How well do first-principles methods describe CsPbPS4 (Pnma)?

Volume: calculated: DFT-PBEsol 27.56 Å³/atom; r2SCAN+rVV10 27.58 Å³/atom; DFT (r2SCAN) 28.91 Å³/atom | experiment: 28.09 Å³/atom (293 K, diffraction)